{"compound": "rock-salt lithium chloride(001) surface", "system": "10.2 Å film", "method": "PBEsol", "computed energy band gap [eV]": 5.89, "experiment": "bulk LiCl (NaCl structure, Fm-3m): band gap = 9.4 eV"}
{"compound": "cubic potassium hexafluorosilicate", "method": "HSE06@PBE", "computed energy band gap [eV]": 9.44, "experiment": "optical gap = 9.6 eV (powder, 7.3 K, exciton peak in synchrotron VUV luminescence excitation spectrum)"}
{"compound": "GeBiSbTe₄", "space_group": "R3m", "system": "2D form, 1 layer", "method": "HSE06", "computed energy band gap [eV]": 0.60, "experiment": "bulk GeBiSbTe4 (trigonal, R-3m): band gap = 0.2 eV"}
{"compound": "β-germanium nitride(0001) surface", "space_group": "P6₃/m", "system": "4.6 Å film", "method": "HSE06@PBE", "computed energy band gap [eV]": 1.55}
{"compound": "BiSb", "space_group": "P21/m", "method": "PBE", "computed energy band gap [eV]": 0.00}
{"compound": "TaNbWC3", "space_group": "I4mm", "system": "(110) surface, 6.6 Å film", "method": "PBE", "computed energy band gap [eV]": 0.00}
{"compound": "rutile GeO2", "space_group": "P42/mnm", "system": "(101) surface, 4.8 Å film", "method": "HSE06@PBE", "computed energy band gap [eV]": 5.33, "experiment": "bulk GeO2 (rutile, P42/mnm): band gap = 4.68 eV (10 K, optical absorption)"}
{"compound": "Al2InGa9Se12", "space_group": "P31m", "method": "PBE0@PBE", "computed energy band gap [eV]": 2.45}
{"compound": "bismuth telluride", "space_group": "R3̄m", "system": "2D form, 1 layer", "method": "HSEsol", "computed energy band gap [eV]": 1.51, "experiment": "Bi2Te3 (R-3m): band gap = 0.5 eV (film, 1 layer, In situ ARPES)"}
{"compound": "wurtzite GaAs", "space_group": "P63mc", "system": "(10-10) surface, 13.7 Å film", "method": "HSE06@PBE", "computed energy band gap [eV]": 1.50, "experiment": "bulk GaAs (zincblende, F-43m): band gap = 1.43 eV"}
{"compound": "InGa3N4", "space_group": "Cm", "system": "(010) surface, 8.2 Å film", "method": "HSE06@PBE", "computed energy band gap [eV]": 2.26, "experiment": "In0.25Ga0.75N (alloy, wurtzite, P63mc): band gap = 2.71 eV (film, spectroscopic ellipsometry)"}
{"compound": "ordered MoGe₀.₅Si₁.₅(010) surface", "space_group": "Amm2", "system": "6.8 Å film", "method": "PBEsol", "computed energy band gap [eV]": 0.00}
{"compound": "Be3La2As3P", "space_group": "Amm2", "method": "AM05", "computed energy band gap [eV]": 0.00}
{"compound": "WTeS", "space_group": "C2/m", "method": "HSE06@PBE", "computed energy band gap [eV]": 1.10}
{"compound": "wurtzite cadmium oxide(112̄0) surface", "system": "5.5 Å film", "method": "HSEsol", "computed energy band gap [eV]": 2.00, "experiment": "bulk CdO (Fm-3m): optical gap = 2.3 eV"}
{"compound": "ZrGeSi₄N₈", "space_group": "C2/m", "method": "HSE06@PBE", "computed energy band gap [eV]": 2.65}